- Al2AsSb (space group P-4m2): SCAN m_h* (harmonic average over directions) 0.212 m₀
- SrMg4Ti (space group P-6m2): SevenNet-l3i5 (machine-learned potential) bulk modulus B_0 31 GPa
- GaLi2 (space group #194): PET-MAD-S 1.6 (machine-learned potential) formation energy from the elements -0.2 eV per atom; vs observed: GaLi2 (Cmcm): formation enthalpy -73.8 kJ/mol, or -0.255 eV per atom (by direct reaction calorimetry)
- Co2Ge6Ni (space group #164), at p = 3 GPa: DFT (LDA) length of lattice vector a 3.916 angstrom, lattice constant c 9.512 angstrom, ρ_calc 8.048 g/cm³, mean NN distance 2.368 angstrom, shortest Ni–neighbor distance in the first coordination shell 2.401 angstrom, longest Ni–X distance (X = first-shell neighbor) 2.433 angstrom
- Ge4S2SeTe (space group #25): rev-vdW-DF2 formation energy from the elements -0.2 eV per atom
- LiPd2FeO4 (space group C2/m), +3% biaxial strain in the (010) plane, other dimensions held: DFT-PBE mean NN distance 1.939 angstrom, shortest O–neighbor distance in the first coordination shell 1.874 angstrom, longest O–X distance (X = first-shell neighbor) 2.089 angstrom
- K2O6TaV (space group #99): MACE-MPA-0 (machine-learned potential) volume 15 Å^3/atom
- Bi2GeSb2Te7 (space group #156): GW (G0W0@PBEsol) (remark: doubtful: the step to a band edge, which was taken from another method's bands, may not hold here) calculated bandgap 0.4 eV
- Bi2Te3-type In2Te3 (space group #166), (0001) biaxial strain, ε = +1.2%: PBE+D3(BJ) lattice strain perpendicular to the (0001) planes -1.305 %
- AsGe2Sn (space group #25), at p = 8 GPa: PET-OMAD-S (machine-learned potential) volume 19 Å^3/atom
- ordered SnSe0.75S0.25 (space group #221): optB88-vdW polycrystalline P-wave velocity 4.067 km s⁻¹, transverse wave speed c_T in a polycrystalline solid 2.310 km s⁻¹, θ_D from elastic constants 251.8 K
- CsNiO4Si (space group #159): PBE+U formation energy from the elements -2.1 eV per atom
- AlGaNP (space group #156), at p = 1.5 GPa: PBEsol0 (remark: doubtful: the run may have ended in a false, metastable or unconverged electronic or spin state) calculated smallest valence-to-conduction band gap at the same k-point 0.796 eV
- Ti3V2Ge3 (space group P63/mcm), +0.8% uniaxial strain along [0001]: DFT-r2SCAN average Poisson strain -0.083 %
- NTa (space group #186): DFT-PBEsol formation energy from the elements -0.9 eV per atom; vs observed: NTa (phase not stated): formation enthalpy -252.4 kJ/mol (298 K)
- Nb3O8Zr (space group #65): SevenNet-l3i5 (machine-learned potential) bulk modulus B_0 245 GPa
- ordered Ge0.25Si0.75 (space group #115): revTPSS θ_D from elastic constants 520.8 K
- PtPdCo2 (space group Pmmm): DFT-PBE volume 13 Å^3/atom
- matlockite (ClFPb), at p = 6 GPa: DFT-PBEsol m_h* (harmonic average over directions) 0.815 m₀
- CNNbTa (space group #156), (0001) biaxial strain, ε = +2.4%: rSCAN electronic DOS in a window of about ±0.2 eV centered on the Fermi energy 0.441 states/eV per atom, average electron speed at the Fermi level 4.672 10⁵ m/s
- AsIn3Sb2 (space group #44): PBE+D3(BJ) volume 32 Å^3/atom
- TaNbP2 (space group P-6): PET-OMAD-S (machine-learned potential) volume 18 Å^3/atom
- Zn2SeTe (space group R3m), +0.5% biaxial strain in the (0001) plane: PET-OMat-S (machine-learned potential) energy relative to the unstrained structure 0.438 meV per atom, average of the two in-plane principal stresses (tension taken as positive) 0.507 GPa
- InN: PBEsol+D3(BJ) volume 16 Å^3/atom; vs observed: volume 15.39 Å³/atom (diffraction)